Simulation summary

formula  symmetry  case  measured  functional  remark  volume [Å³/atom]
Cd2PI  No. 156  (0001) in-plane biaxial strain of -0.8%  -  LDA  -  30
sodium yttrium sulfide  No. 166  -  volume = 22.49 Å³/atom (302 K, diffraction)  SevenNet-l3i5 (machine-learned potential)  -  23
Al2NP  No. 156  uniaxial [1-100] strain of +2.4%  -  PBEsol  -  15
PdFe2CoNi8  P4/mmm  -  -  MACE-MPA-0 (machine-learned potential)  -  12
Sn5S2Se2Te  No. 44  (010) in-plane biaxial strain of -1.5%  -  PET-OMat-S (machine-learned potential)  -  27
GaAlN2  P3m1  -  -  PET-OMat-S (machine-learned potential)  -  11
HfTa3Si4  No. 51  pressurized to 3 GPa  -  LDA  -  15
Si2GeSn  Pmm2  +2% uniaxial strain along [001]  -  PBEsol  -  24
Y3Sc2InN6  No. 156  (0001) in-plane biaxial strain of +0.5%  -  PET-MAD-S 1.6 (machine-learned potential)  -  13
Cr4ZrMo3N8  No. 8  -  -  PBEsol  -  9
CoAl3  Pm-3m  -1.5% uniaxial strain along [111]  -  PBEsol  -  13
antiperovskite Sc3InN  Pm-3m  -1.5% biaxial strain in the (001) plane  unstrained Sc3InN (Pm-3m): volume = 17.60 Å³/atom (diffraction)  PBEsol  -  17
Pd2Ni2SiGe3  No. 6  uniaxial [100] strain of +1.5%  -  PBEsol  -  14
Ca2TiSnO6  No. 25  -  -  rigid-ion Morse (force field)  doubtful  12
TaNS  No. 14  -  -  SevenNet-0 (machine-learned potential)  -  14
MgZn4S5  No. 160  (0001) in-plane biaxial strain of +3%  -  PBEsol  -  21
InGa3N4  No. 6  -  -  SCAN  -  12
KYZr2O6  No. 123  -  -  PBE  -  14
α-aluminium oxide  -  -  volume = 8.47 Å³/atom (diffraction)  optB88-vdW  -  9
Cd2TiMnO6  No. 123  -  -  SevenNet-l3i5 (machine-learned potential)  -  11
La2Co3  No. 64  -  volume = 19.59 Å³/atom (diffraction)  PBEsol  -  18
In2GaAsSb2  No. 44  -  -  PET-OMat-S (machine-learned potential)  -  32
zinc-blende beryllium sulphide  No. 216  uniaxial [001] strain of -1%  -  PBEsol+D3(BJ)-ATM  -  14
orthorhombic barium titanium oxide  -  (001) in-plane biaxial strain of +1.2%  unstrained BaTiO3 (Amm2): volume = 12.87 Å³/atom (diffraction)  PBE  -  14
pyrochlore lutetium hafnate  No. 227  -  -  SevenNet-0 (machine-learned potential)  -  13
GeSi7  No. 146  (0001) in-plane biaxial strain of +0.8%  -  PBEsol  -  18
PdCo3GeSi  Pmma  -  -  MACE-MPA-0 (machine-learned potential)  -  12
bcc hafnium metal  -  pressurized to 2 GPa  Hf (P63/mmc) at ambient pressure: volume = 22.38 Å³/atom (diffraction)  PET-MAD-S 1.6 (machine-learned potential)  -  22
Sc2GaAlO6  No. 187  -  -  r2SCAN  -  11
Ga2S2Te  I41md  -  -  PBE  -  27
Nb5C2N3  No. 166  -  -  PET-OMat-S (machine-learned potential)  -  11
PbBi  P4/mmm  -3% biaxial strain in the (110) plane  -  PET-OMAD-S (machine-learned potential)  -  30